Calculated properties

1. γ-LiFeO2 (I41/amd): DFT-r2SCAN calculated smallest direct gap 1.60 eV
2. olivine-type Ca2SiSe4: DFT-r2SCAN calculated smallest direct gap 2.88 eV
3. α-SrCr2O4: DFT-r2SCAN calculated smallest direct gap 2.84 eV
4. Sr2Al2O5 (Pbca): DFT-HSE06 calculated smallest direct gap 5.92 eV, calculated band gap with SOC 5.92 eV, calculated density 4.17 g cm⁻³, formation energy with respect to competing phases 26 meV per atom
5. calcium metavanadate (C2/m): DFT-HSE06 calculated smallest direct gap 4.65 eV, calculated density 2.90 g cm⁻³, formation energy with respect to competing phases -30 meV per atom
6. ScGaO3 (P63cm): DFT-HSE06 calculated smallest direct gap 5.07 eV, calculated density 4.98 g cm⁻³, formation energy with respect to competing phases 3 meV per atom
7. Al3BC3 (P63/mmc): DFT-HSE06 calculated smallest direct gap 3.23 eV, calculated density 2.67 g cm⁻³, formation energy with respect to competing phases 6 meV per atom; vs expt.: Al3BC3 (phase not stated): density = 2.58 g/cm³ (ceramic)
8. gamma-GaSe (R3m): DFT-HSE06 calculated smallest direct gap 1.86 eV; vs expt.: band gap = 2.1 eV (Photoluminescence)
9. CsCd4P3 (cesium cadmium phosphide) (P4/mmm): DFT-HSE06 calculated smallest direct gap 1.20 eV
10. MgFeGaO4 (magnesium iron gallium oxide) (Imma): DFT-HSE06 calculated smallest direct gap 3.64 eV, calculated band gap with SOC 3.64 eV
11. KSnIO6 (P312): DFT-HSE06 calculated smallest direct gap 4.43 eV, calculated density 4.35 g cm⁻³, formation energy with respect to competing phases 25 meV per atom
12. Mn7(PO4)6 (P-1): DFT-HSE06 calculated smallest direct gap 2.03 eV